K4ZnP2 (R-3m, No. 166) | PBEsol (remark: doubtful) | average electronic part of the relative permittivity: 4.734 | n_∞ (orientational average): 2.176
Be2Zn2Te3Se (Pm, No. 6) | PBEsol | average electronic part of the relative permittivity: 7.870 | n_∞ (orientational average): 2.805
AlIn3O4 (Amm2, No. 38) | SG4 (remark: doubtful) | average electronic part of the relative permittivity: 5.343 | n_∞ (orientational average): 2.312
Na2Li4W3O12 (P-1, No. 2) | PBEsol | average electronic part of the relative permittivity: 2.628 | n_∞ (orientational average): 1.621
RbH2SeI (Pmma, No. 51) | PBEsol | average electronic part of the relative permittivity: 3.101 | n_∞ (orientational average): 1.761
SrCaZrPbO6 (R3, No. 146) | r2SCAN | average electronic part of the relative permittivity: 4.544 | n_∞ (orientational average): 2.132 | birefringence Δn (n_e − n_o): -0.042
LiBa2AgP2 (P-6m2, No. 187) | N12 (remark: doubtful) | average electronic part of the relative permittivity: 10.62 | n_∞ (orientational average): 3.259
CsRb3Pd2H4 (Amm2, No. 38) | PBEsol (remark: doubtful) | average electronic part of the relative permittivity: 5.338 | n_∞ (orientational average): 2.310
RbKMgSnTe4 (I222, No. 23) | PBEsol (remark: doubtful) | average electronic part of the relative permittivity: 7.328 | n_∞ (orientational average): 2.707
La5Lu3Si8O28 (P1, No. 1) | r2SCAN | average electronic part of the relative permittivity: 3.353 | n_∞ (orientational average): 1.831
AgInGeO4 (I-4, No. 82) | PBEsol (remark: doubtful) | average electronic part of the relative permittivity: 4.468 | n_∞ (orientational average): 2.114
CsK2HSe2O8 (Cm, No. 8) | PBEsol | average electronic part of the relative permittivity: 2.566 | n_∞ (orientational average): 1.602
Ag2Al2S2TeSe (P1, No. 1) | PBEsol (remark: doubtful) | average electronic part of the relative permittivity: 7.248 | n_∞ (orientational average): 2.692
SrCu2SiS4 (I-42m, No. 121) | SG4 | average electronic part of the relative permittivity: 7.081 | n_∞ (orientational average): 2.661
In2NbVO8 (I-4) | PBEsol | average electronic part of the relative permittivity: 5.797 | n_∞ (orientational average): 2.408
TlHgInBr6 (P312) | PBEsol | average electronic part of the relative permittivity: 4.574 | n_∞ (orientational average): 2.139
Al2SiS (I-42d, No. 122) | PBEsol | average electronic part of the relative permittivity: 10.31 | n_∞ (orientational average): 3.211
Cd4Se3S (P-43m) | PBEsol (remark: doubtful) | average electronic part of the relative permittivity: 8.902 | n_∞ (orientational average): 2.984 [expt.: CdSe0.75S0.25 (alloy, P63mc): refractive index 2.38 (film, transmission)]
Cs3TlGa2O6 (C2/m, No. 12) | PBEsol | average electronic part of the relative permittivity: 5.109 | n_∞ (orientational average): 2.260
BaSrTiSnO6 (F-43m, No. 216) | PBEsol | average electronic part of the relative permittivity: 5.127 | n_∞ (orientational average): 2.264 | birefringence Δn (n_e − n_o): 0.000
Al5Ga3P4As4 (Cm) | r²SCAN+D4 (remark: doubtful) | average electronic part of the relative permittivity: 11.17 | n_∞ (orientational average): 3.342
Bi6O8S (R-3, No. 148) | r2SCAN | average electronic part of the relative permittivity: 6.214 | n_∞ (orientational average): 2.493
CaMg2Al2N4 (Cm, No. 8) | r²SCAN+D4 | average electronic part of the relative permittivity: 4.753 | n_∞ (orientational average): 2.180
CdZn4Se4Te (I-4m2, No. 119) | PBEsol (remark: doubtful) | average electronic part of the relative permittivity: 8.214 | n_∞ (orientational average): 2.866
Cd5PbS6 (C2/m) | PBEsol (remark: doubtful) | average electronic part of the relative permittivity: 11.58 | n_∞ (orientational average): 3.403
NaPdO6I (P312) | PBEsol | average electronic part of the relative permittivity: 4.989 | n_∞ (orientational average): 2.234
Y4SeS7 (P1, No. 1) | r²SCAN+D3(BJ)-ATM | average electronic part of the relative permittivity: 6.405 | n_∞ (orientational average): 2.531
Rb2Li4Ac2BiSb3 (Cm, No. 8) | PBEsol (remark: doubtful) | average electronic part of the relative permittivity: 10.41 | n_∞ (orientational average): 3.226
Cd3ZnHg2O6 (C2/m, No. 12) | PBEsol (remark: doubtful) | average electronic part of the relative permittivity: 6.497 | n_∞ (orientational average): 2.549
ZrSeHI (R3m, No. 160) | HLE16 | average electronic part of the relative permittivity: 7.949 | n_∞ (orientational average): 2.819
Ga4B2N4AsP (Cm) | PBEsol (remark: doubtful) | average electronic part of the relative permittivity: 8.149 | n_∞ (orientational average): 2.855
MgAc2O4 (I4/mmm, No. 139) | SOGGA | average electronic part of the relative permittivity: 4.697 | n_∞ (orientational average): 2.167 | birefringence Δn (n_e − n_o): 0.051